DFT results

Compound, Symmetry, Method, Remark, Result, expt.
VPd₆Au, P4/mmm, r2SCAN, -, largest atom-resolved magnetic moment 1.30 Bohr magnetons; magnetization 0.00 T; abs(P(EF)) 0.00 %; energy of the lowest non-ferromagnetic order relative to the ferromagnetic state -37 meV per magnetic atom, -
CuSi₁₅N₃₂, R-3, PBE0, the magnetic order is undecided, largest atom-resolved magnetic moment 0.42 Bohr magnetons; magnetization 0.03 T, -
Ni₅Ir₄, I4/mmm, r2SCAN, -, largest atom-resolved magnetic moment 0.86 Bohr magnetons; magnetization 0.53 T; abs(P(EF)) 33 %; energy of the lowest non-ferromagnetic order relative to the ferromagnetic state 25 meV per magnetic atom, -
Mg₇RhMo₁₆O₃₂, I-42m, r2SCAN+U, -, largest atom-resolved magnetic moment 1.81 Bohr magnetons; magnetization 0.00 T; energy of the lowest non-ferromagnetic order relative to the ferromagnetic state -239.5 meV per magnetic atom, -
Ca7Cu16MnS16, P-3m1, r2SCAN, -, largest atom-resolved magnetic moment 4.43 Bohr magnetons; magnetization 0.00 T; energy of the lowest non-ferromagnetic order relative to the ferromagnetic state -3 meV per magnetic atom, -
Sc₅Ru, C2/m, r2SCAN+rVV10, -, largest atom-resolved magnetic moment 0.59 Bohr magnetons; magnetization 0.00 T; abs(P(EF)) 0.00 %; energy of the lowest non-ferromagnetic order relative to the ferromagnetic state -17 meV per magnetic atom, -
2H-LaBr₂, P6₃/mmc, r2SCAN+rVV10, the magnetic order is undecided, largest atom-resolved magnetic moment 0.34 Bohr magnetons; magnetization 0.00 T; energy of the lowest non-ferromagnetic order relative to the ferromagnetic state 0.0 meV per magnetic atom, -
Mn₅Si₃, P6₃/mcm, PBEsol, the magnetic order is undecided, largest atom-resolved magnetic moment 1.80 Bohr magnetons; magnetization 0.00 T; abs(P(EF)) 0.00 %; energy of the lowest non-ferromagnetic order relative to the ferromagnetic state -12 meV per magnetic atom, "ordered moment = 2.3 μB (for Mn, the largest of the sites' moments)"
Fe₂TiGa, Fm-3m, r2SCAN, -, largest atom-resolved magnetic moment 2.56 Bohr magnetons; magnetization 0.81 T; abs(P(EF)) 67 %, -
MnCuZn₆, P4/mmm, r2SCAN, -, largest atom-resolved magnetic moment 3.58 Bohr magnetons; magnetization 0.37 T; abs(P(EF)) 22 %; energy of the lowest non-ferromagnetic order relative to the ferromagnetic state 30 meV per magnetic atom, -
FePd2Au, P4/mmm, OFR2, -, largest atom-resolved magnetic moment 3.17 Bohr magnetons; magnetization 0.73 T; abs(P(EF)) 55 %; energy of the lowest non-ferromagnetic order relative to the ferromagnetic state 7 meV per magnetic atom, -
Y₂Al₃, Immm, r2SCAN, -, largest atom-resolved magnetic moment 0.17 Bohr magnetons; magnetization 0.10 T; abs(P(EF)) 1 %; energy of the lowest non-ferromagnetic order relative to the ferromagnetic state 17 meV per magnetic atom, -